Simulation summary

* GaAl4BN6 (Cm), at 9 GPa: PBE lattice constant a 11.11 Å, lattice constant b 3.020 Å, lattice constant c 7.121 Å, density 3.917 g/cm³, mean distance to the nearest neighbour 1.774 Å, shortest distance from N to its first shell of neighbours 1.565 Å
* ordered CuS0.75Se0.25 (P3m1): MACE-MPA-0 (machine-learned potential) bulk modulus 71 GPa
* AgPd2FeO4 (C2/m): PBE net magnetic moment 0.24 μB per atom
* Hg2SeTe (P3m1): PBE (remark: without LO-TO splitting) highest zone-center phonon frequency 147 cm⁻¹
* orthorhombic SnS (Pnma): rev-vdW-DF2 bulk modulus 32 GPa [lab value: bulk modulus = 36.6 GPa (synchrotron powder XRD under pressure)]
* GeSSe (P3m1): LDA formation energy -0.23 eV per atom
* CoCu (Cmmm), at 10 GPa: MEAM (force field) (remark: doubtful: it relaxed to a cell whose proportions differ from the given one's by over 8%) volume 11.2 Å³ per atom
* CuRuRhNiAl4 (Pmm2), +0.75% shear strain between [100] and [010]: r2SCAN density of states within about 0.2 eV of the Fermi level 0.430 states/eV per atom, energy relative to the unstrained cell 0.297 meV/atom, shear stress 0.982 GPa
* V2O5 (I4/mmm): revPBE density of states within about 0.2 eV of the Fermi level 0.286 states/eV per atom
* Sb2Te3, sheet, -0.8% uniaxial strain along a shortest lattice vector: PET-OMat-S (machine-learned potential) (remark: without LO-TO splitting) highest zone-center phonon frequency 171 cm⁻¹
* HgFeGe2O6 (C222): PBE+U lattice constant a 6.114 Å, lattice constant b 10.68 Å, lattice constant c 5.326 Å
* ordered In0.75Ga0.25As (Pmm2): MACE-MPA-0 (machine-learned potential) formation energy -0.26 eV per atom
* Sc2CdS4 (I-42d): PBE formation energy -1.45 eV per atom
* Nb3CN2 (C2/m): PET-OMAD-S (machine-learned potential) bulk modulus 288 GPa
* Sr2HfMnO6 (P4/mmm), -2.4% (001) biaxial strain: RPBE (remark: not the ground state) largest spin moment on one atom 2.683 μB
* K2NaGaP2 (Ibam): PBE+D4 mean electron effective mass 0.17 electron masses
* Li2TaOsO6 (R3), -1.2% biaxial strain in the (0001) plane: PBE strain normal to the (0001) plane 0.965 %
* Zn3SeTe2 (Imm2): PBEsol lowest optical phonon at the zone centre (negative if imaginary) 57.25 cm⁻¹
* Pt2GaBi (Pmmn), under biaxial strain of -3% in the (001) plane, other dimensions fixed: PBE density of states within about 0.2 eV of the Fermi level 0.361 states/eV per atom
* MgFeO3 (R-3), +1% (0001) biaxial strain: SevenNet-l3i5 (machine-learned potential) volume 10.6 Å³ per atom
* Hf3NbN4 (P4/mmm): MACE-MPA-0 (machine-learned potential) shear modulus (Hill average) 120.3 GPa, Young's modulus (Hill average) 316.4 GPa, elastic constant C11 449.1 GPa, elastic constant C12 247.6 GPa, elastic constant C13 165.3 GPa, elastic constant C33 518.9 GPa
* SnSi5C3Ge3 (P3m1), uniaxial [0001] strain of -0.5%: GFN1-xTB (tight binding) computed band gap 0.00 eV
* TaSbO5 (Pm), -4.5% (001) biaxial strain: PBEsol volume 12.6 Å³ per atom
* TiPdSi2 (Pmn21): PBEsol density of states within about 0.2 eV of the Fermi level 0.435 states/eV per atom